With PBEsol, we obtain for beta-bismuth ferrite (at a pressure of 6 GPa) (remark: not the ground state; doubtful) a volume of 10.9 Å3/atom. In the lab, BiFeO3 (R3c) at ambient pressure shows a volume of 12.47 Å³/atom (295 K, diffraction).
With HSE06+D3, we obtain for O2BrF in Cc (at a pressure of 2 GPa) a volume of 15.2 Å3/atom.
With r2SCAN+rVV10, we obtain for Sc3CoAg2 in Cmmm (+1.2% (001) biaxial strain) a DOS within ~0.4 eV of E_F of 0.714 states/eV per atom, an energy difference ΔE with respect to the unstrained lattice of 1.952 meV/atom and a ⟨σ_∥⟩ (tension positive) of 1.521 GPa.
With r2SCAN, we obtain for Cd3NbAu4 in P4/mmm a C33 of 144.5 GPa, a C44 of 44.80 GPa, a Poisson's ratio (Hill) of 0.391, a polycrystalline longitudinal elastic wave velocity v_l of 3.420 km s⁻¹, a v_t (polycrystal) of 1.450 km s⁻¹ and a θ_D from elastic constants of 184.9 K.
With r2SCAN, we obtain for Sr2MoO5 in I4mm an orientationally averaged effective hole mass (harmonic average) of 3.837 m₀.
Calculations on GaBr2I in C2/m (at a pressure of 6 GPa) with HLE16 yield an average electron effective mass of 2.98 m₀.
Calculations on Fe7Al in I4/mmm (+2.4% (001) biaxial strain) with r2SCAN yield a volume of 12.1 Å3/atom.
With DSH, we obtain for Ba2ZnO3 in Immm (uniaxial strain ε = +1% along [100]) a theoretical energy band gap of 3.20 eV.
With PET-OMAD-S (machine-learned potential), we obtain for In2AlNAs2 in P-3m1 a lowest optical-branch frequency at the BZ center (negative for an imaginary mode) of 74.52 cm^-1.
With r2SCAN, we obtain for Ba2ZnSO6 in R-3m (remark: doubtful) an orientationally averaged effective hole mass (harmonic average) of 2.349 m₀.
Calculations on NbRuCoAl in Pmmm with PBEsol yield a volumetric mass density of 8.525 g/cm³, an average nearest-neighbor distance of 2.603 Å, a cell length a of 3.063 Å, a lattice parameter b of 4.210 Å, a c-axis lattice parameter of 4.228 Å and a ⟨d⟩ from the Nb site to its 8 NNs of 2.607 Å.
With r2SCAN, we obtain for Cd8S6TeSe in Pm an orientationally averaged effective hole mass (harmonic average) of 0.387 m₀ and a median photon energy of the optical transitions of 5.723 eV.
Calculations on WAu5 in P-62m with EAM (force field) yield a C44 of 22.45 GPa, a Poisson's ratio (Hill) of 0.415, a polycrystalline longitudinal elastic wave velocity v_l of 3.281 km s⁻¹, a v_t (polycrystal) of 1.249 km s⁻¹ and a θ_D from elastic constants of 163.0 K.
Calculations on MgAl2GeO6 in P-3m1 (-0.8% (0001) biaxial strain) with r2SCANh yield a theoretical energy band gap of 1.71 eV.
Calculations on V2IrNi2Si4 in P3m1 (+2% [0001] uniaxial strain, lateral dimensions fixed) with PBEsol yield an average nearest-neighbor distance of 2.382 Å, a distance from nickel to the closest atom in its first coordination shell of 2.358 Å and a maximum first-shell bond length around nickel of 2.461 Å.
Calculations on In7AlSb8 in Pmm2 with LDA (remark: doubtful) yield a DOS within ~0.4 eV of E_F of 0.451 states/eV per atom.